Computed values

CsBC [P-6m2] by PET-OMAD-S (machine-learned potential) -> volume 14.5 Å³/atom
Ca2Mg3Zn [R-3m, no. 166] by r²SCAN+D4 -> volume 25.7 Å³/atom
CsNbRb2Se4 [I-42m, no. 121] by SG4 -> volume 46.2 Å³/atom
N4YZr3 [Cmmm, no. 65] by MACE-MPA-0 (machine-learned potential) -> volume 12.7 Å³/atom
S2Si [P3221, no. 154], 1.5 GPa by LDA -> volume 19.5 Å³/atom; vs lab value: S2Si (I-42d) at ambient pressure: volume 21.34 Å³/atom (diffraction)
Ge3S8V [Immm, no. 71] by r²SCAN (remark: not the ground state; doubtful) -> volume 19.3 Å³/atom
BaIn3Ru [Pm-3m, no. 221] by SOGGA -> volume 26.9 Å³/atom
NiRh2Ti3 [P4/mmm, no. 123] by PET-OMat-S (machine-learned potential) -> volume 14.5 Å³/atom
CuGe2MnY [I-4m2, no. 119] by LDA -> volume 16.1 Å³/atom
LiNaRb2S2 [P-4m2, no. 115] by SevenNet-l3i5 (machine-learned potential) -> volume 26.5 Å³/atom
Hf2Pt3 [I4/mmm, no. 139] by HSE06 -> volume 17.6 Å³/atom
SrCa2Te3 [P-3m1] by OFR2 -> volume 32.9 Å³/atom